DFT results

When CsNb9C6Se6 in P-31m is calculated with r2SCAN meta-GGA, the net magnetization is 0.00 μ_B/atom.
We ran r2SCAN meta-GGA on TmMnFe5Sn6 in Cmm2 and found that its shear modulus of elasticity is 63 GPa and its modulus of elasticity is 156 GPa.
When DyRhIn in P-62m is calculated with r2SCAN meta-GGA, the mass density is 10.07 g cm⁻³, the formation energy ΔEcp relative to the most competing phases is 7 meV/atom and the total DOS at the Fermi energy is 0.58 per eV per atom.
We ran r²SCAN+rVV10 on MgO and found that its net magnetization is 0.00 μ_B/atom.
When La2Pd6Ge in Fm-3m is calculated with r2SCAN meta-GGA, the heat of formation is -0.83 eV/atom.
We ran r²SCAN+rVV10 on Zr2Si2Te3S4 in P-1 and found that its net magnetization is 0.00 μ_B/atom.
When Y2Zr2O7 in Fd-3m is calculated with r2SCAN meta-GGA, the hole self-trapping energy is 0.57 eV and the position of the hole polaron level relative to the valence band edge is 1.87 eV.
When LiCa4B3N6 in Im-3m is calculated with HSE06 hybrid DFT, the calculated smallest direct gap is 4.22 eV.
We ran G₀W₀@r²SCAN (with r²SCAN's spin-orbit coupling added) on TlSc3(BO3)4 in R32 and found that its calculated direct bandgap Eg,dir (G0W0 with SOC) is 3.54 eV and its calculated offset of the smallest direct gap above the band gap in G0W0 with SOC is 0.04 eV.
When BaHfW2O6 in Amm2 is calculated with r2SCAN meta-GGA, the net magnetization is 0.00 μ_B/atom.
We ran HSE06 hybrid DFT on YSc7V7O28(NO4) in Fmm2 and found that its average volume per atom is 11.6 A^3/atom.
We ran HSE06 hybrid DFT on KBa4GeSe4 in P-42m and found that its calculated smallest direct gap is 1.59 eV and its calculated electronic band gap Eg with SOC included is 0.60 eV.
We ran G0W0 with spin-orbit coupling on SrBiTaO4F2 in Pc and found that its calculated energy band gap is 5.46 eV.
We ran r²SCAN+rVV10 on Rh2SnAs in P2_1/c and found that its net magnetization is 0.00 μ_B/atom.
When BaSi2Se5 in I-42d is calculated with r2SCAN meta-GGA, the mass density is 4.17 g cm⁻³, the formation energy ΔEcp relative to the most competing phases is -1 meV/atom and the cohesive energy of the solid is 4.05 eV/atom.
We ran r2SCAN meta-GGA on LaOs2Ge2 in I4/mmm and found that its mean formation energy of a set of vacancies is 2.12 eV.
When TeSO6 in P21 is calculated with r²SCAN+D4, the net magnetization is 0.00 μ_B/atom.
When Sn(NO3)4 in P21/c is calculated with HSE06 hybrid DFT, the calculated smallest direct gap is 5.88 eV and the calculated electronic band gap Eg with SOC included is 5.88 eV.
When ZnGa2SiAs4 in P-42m is calculated with r2SCAN meta-GGA, the heat of formation is -0.34 eV/atom.
We ran r²SCAN+rVV10 on RaMgCl4 in I41/a and found that its average volume per atom is 29.7 A^3/atom.
When Pb3Bi24ThTe20Se5S3 in Cm is calculated with r2SCAN meta-GGA, the average volume per atom is 34.3 A^3/atom.
When KWO3 (310) in Pm-3m is calculated with r²SCAN+rVV10, the γ_surf is 1.41 J/m².
We ran r2SCAN meta-GGA on Sc2O2S in P63/mmc and found that its average volume per atom is 13.5 A^3/atom. In experiments on it, the volume is 13.43 Å³/atom (diffraction).
When Cd3Al7B12 in P3m1 is calculated with r2SCAN meta-GGA, the average volume per atom is 10.7 A^3/atom.
We ran r²SCAN+U+rVV10 on AlV2F12 in P21 (remark: the magnetic order is undecided) and found that its net magnetization is 0.07 μ_B/atom.
When IrGe2 in P2/m is calculated with r2SCAN meta-GGA, the average volume per atom is 16.8 A^3/atom.
When the (10-11) surface of Sr2Pd2Au15 in R-3m is calculated with r2SCAN meta-GGA, the γ_surf is 0.89 J/m².
When half-Heusler ZrCoBi is calculated with r2SCAN meta-GGA, the shear modulus of elasticity is 70 GPa and the modulus of elasticity is 178 GPa.
When SrPb2S3 in C2/m is calculated with r²SCAN+rVV10, the heat of formation is -1.27 eV/atom.
When CdZnSn2As4 in I-4 is calculated with G₀W₀@r²SCAN (with r²SCAN's spin-orbit coupling added), the calculated direct bandgap Eg,dir (G0W0 with SOC) is 0.29 eV and the calculated offset of the smallest direct gap above the band gap in G0W0 with SOC is 0.00 eV.
We ran r²SCAN+U+rVV10 on CuMoO4 in Imma and found that its largest site-resolved magnetic moment is 0.74 μB, its saturation magnetisation μ_0M_s is 0.00 T and its FM stabilisation energy against the most favourable competing order is -3 meV per magnetic atom.
We ran optB86b-vdW on PbAu8O3(SeO3)7 in P1 and found that its net magnetization is 0.00 μ_B/atom.